Computed values

Mo₂WTaSe₈ in Cm, monoclinic, +2.25% axial strain in the [010] direction; LDA (remark: doubtful); density of states within about 0.4 eV of the Fermi energy 0.266 states/eV per atom
CdGeAs₂ in Amm2, orthorhombic; PBE; density of states within about 0.4 eV of the Fermi energy 0.288 states/eV per atom; energy relative to the I4̄2d ordering 84.05 meV per atom
RhCo11 in Pmm2; PBEsol; density of states within about 0.4 eV of the Fermi energy 1.061 states/eV per atom; near-EF spin polarization -36.02 %; maximum site-projected spin moment 1.666 Bohr magnetons
Ni₂Pt₂Co₂RuMn in P4/mmm, tetragonal, (001) in-plane biaxial strain of -3.6%, no out-of-plane cell relaxation; PBE; density of states within about 0.4 eV of the Fermi energy 1.107 states/eV per atom; near-EF spin polarization -1.02 %; maximum site-projected spin moment 3.134 Bohr magnetons; E_strain 53.94 meV per atom; average in-plane stress (σxx + σyy)/2 (tensile > 0) -20.56 GPa
Ni₃PdRu₄Si₄ in Pm, monoclinic, -1% axial strain in the [010] direction; r2SCAN; density of states within about 0.4 eV of the Fermi energy 0.672 states/eV per atom; E_strain 1.044 meV per atom; σ_uniaxial (tensile > 0) -2.576 GPa
ordered Hf₀.₂₅Ti₀.₇₅Si in P2₁/m, monoclinic, -1.5% axial strain in the [100] direction; PBEsol; density of states within about 0.4 eV of the Fermi energy 0.388 states/eV per atom
RuTa₄S₈ in P3̄m1, trigonal; LDA; density of states within about 0.4 eV of the Fermi energy 0.503 states/eV per atom
FeTeS in P2₁/c, monoclinic; PBEsol (remark: doubtful); density of states within about 0.4 eV of the Fermi energy 0.531 states/eV per atom
Ga₁₆Ni₇Ti₆ in Fm3̄m, cubic, under 6 GPa; LAK; density of states within about 0.4 eV of the Fermi energy 0.372 states/eV per atom
VNb₄TiN₆ in Pmm2, orthorhombic, under 4 GPa; PBEsol; density of states within about 0.4 eV of the Fermi energy 0.520 states/eV per atom
In3Au5O4 in C2/m, at 5 GPa; PBE; density of states within about 0.4 eV of the Fermi energy 0.237 states/eV per atom
W3NbS5Se3 in P3m1; r2SCAN+D3(BJ); density of states within about 0.4 eV of the Fermi energy 0.203 states/eV per atom
Ni₁₂PtFeMn₂ in Pmmm, orthorhombic, (010) biaxial strain, ε = +2%; PBEsol; density of states within about 0.4 eV of the Fermi energy 1.135 states/eV per atom; near-EF spin polarization -28.92 %; maximum site-projected spin moment 3.289 Bohr magnetons; E_strain 6.132 meV per atom; average in-plane stress (σxx + σyy)/2 (tensile > 0) 4.279 GPa
CrPdO₂ in C2/m, monoclinic, -3% axial strain in the [010] direction; LDA; density of states within about 0.4 eV of the Fermi energy 0.405 states/eV per atom; maximum site-projected spin moment 1.958 Bohr magnetons; E_strain 7.792 meV per atom; σ_uniaxial (tensile > 0) -8.013 GPa; vs expt.: CrPdO2 (R-3m): ordered moment 2.2 μB (for Cr, at 2 K, by neutron diffraction, on a single crystal)
PbSi5C3Ge3 in P3m1; rev-vdW-DF2; density of states within about 0.4 eV of the Fermi energy 0.283 states/eV per atom
NbHf₅N₆ in P3̄m1, trigonal, (0001) biaxial strain, ε = +1%; WC; density of states within about 0.4 eV of the Fermi energy 0.322 states/eV per atom